First-principles data

rev-vdW-DF2 run on Pt₅S₈Se₂ [P3̄m1] finished: cell volume per atom = 18.6 A^3/atom
HSE06+D3 run on C4H5N3O2 [P1], +2% uniaxial strain along [010] finished: cell volume per atom = 9.7 A^3/atom [experiment: unstrained C4H5N3O2 (P1): volume = 9.69 Å³/atom (105 K, diffraction)]
PET-OMAD-S (machine-learned potential) run on InGa5BP7 [R3m] finished: cell volume per atom = 19.5 A^3/atom
rev-vdW-DF2 run on V₄S₅Se₂Te [P3m1] finished: cell volume per atom = 18.7 A^3/atom
PBEsol run on strontium lead copper oxide SrPbCu₄O₆ [C2/m], -1.5% uniaxial deformation along [100] finished: cell volume per atom = 13.2 A^3/atom
r2SCAN run on Si5Ge4Sn [Imm2], +2.4% uniaxial strain along [001] finished: cell volume per atom = 22.7 A^3/atom
r2SCAN+D4 run on C₁₂H₆N₂O₂S [P2₁/c], at a pressure of 6 GPa finished: cell volume per atom = 8.7 A^3/atom [experiment: C12H6N2O2S (P21/c) at ambient pressure: volume = 10.99 Å³/atom (120 K, diffraction)]
SevenNet-l3i5 (machine-learned potential) run on tungsten palladium nickel germanide WPd₂NiGe₂ [P4̄m2] finished: cell volume per atom = 15.0 A^3/atom
PBEsol run on barium lutetium selenide Ba₂Lu₂Se₅ [Ima2] finished: cell volume per atom = 32.0 A^3/atom
PET-MAD-S 1.6 (machine-learned potential) run on intermetallic SrPdCu₄ [P6̄m2], (0001)-plane biaxial strain: -0.75% finished: cell volume per atom = 16.0 A^3/atom
r2SCAN run on ZrIrSi [P-62m] finished: cell volume per atom = 16.0 A^3/atom
MACE-MPA-0 (machine-learned potential) run on bismuth hafnium oxide Bi₁₂HfO₂₀ [I23] finished: cell volume per atom = 17.1 A^3/atom